Calculated properties

| Compound | Space group | System | experiment | Method | Result |
|---|---|---|---|---|---|
| omega-phase Ti | - | - | shear modulus 60 GPa (polycrystal, resonant ultrasound), Young's modulus 152 GPa (polycrystal, resonant ultrasound), C11 178.9 GPa (300 K, measured polycrystal stiffness), C12 90.2 GPa (300 K, measured polycrystal stiffness) | AM05 | DOS within ~0.2 eV of EF 0.964 states/eV per atom; Fermi-surface average of vF 2.351 10⁵ m/s; VRH shear modulus G 65.30 GPa; Young's modulus (Voigt–Reuss–Hill average) 165.4 GPa; elastic stiffness c11 205.4 GPa; elastic stiffness c12 84.27 GPa |
| Pt2Al3 | P-3m1, no. 164 | biaxially strained by +3% in the (0001) plane | - | DFT (r2SCAN) | DOS within ~0.2 eV of EF 0.178 states/eV per atom; polarization-averaged intraband plasma energy 5.547 eV; in-plane Drude plasma frequency 6.030 eV; directionally averaged resistivity–mean free path product 16.65 10⁻¹⁶ Ω m²; resistivity–mean free path product in the basal plane 14.09 10⁻¹⁶ Ω m²; ρλ product along [001] 26.14 10⁻¹⁶ Ω m² |
| HfTaVC2 | R3m, no. 160 | cell parameters taken from TiTaVC2 | - | DFT-PBEsol | DOS within ~0.2 eV of EF 0.366 states/eV per atom; polarization-averaged intraband plasma energy 3.042 eV; in-plane Drude plasma frequency 3.135 eV; Drude plasma energy ħω_p along the c axis 2.847 eV; directionally averaged resistivity–mean free path product 18.55 10⁻¹⁶ Ω m²; resistivity–mean free path product in the basal plane 17.13 10⁻¹⁶ Ω m² |
| AlB2-type ZrB2 | - | - | - | DFT-PBE | DOS within ~0.2 eV of EF 0.099 states/eV per atom |
| AlB2-type HfB2 | - | - | - | r2SCAN+rVV10 | DOS within ~0.2 eV of EF 0.095 states/eV per atom |
| IrO2 | P4_2/mnm, no. 136 | biaxially strained by +2.4% in the (001) plane | - | DFT (LDA) | DOS within ~0.2 eV of EF 0.502 states/eV per atom |
| Ag2In3 | P-3m1, no. 164 | - | - | DFT-PBEsol | DOS within ~0.2 eV of EF 0.388 states/eV per atom; polarization-averaged intraband plasma energy 7.524 eV; in-plane Drude plasma frequency 7.345 eV; Drude plasma energy ħω_p along the c axis 7.870 eV; directionally averaged resistivity–mean free path product 10.51 10⁻¹⁶ Ω m²; resistivity–mean free path product in the basal plane 11.07 10⁻¹⁶ Ω m² |
| TaAl2 | I4/mmm, no. 139 | - | - | rev-vdW-DF2 | DOS within ~0.2 eV of EF 0.680 states/eV per atom; Fermi-surface average of vF 5.185 10⁵ m/s |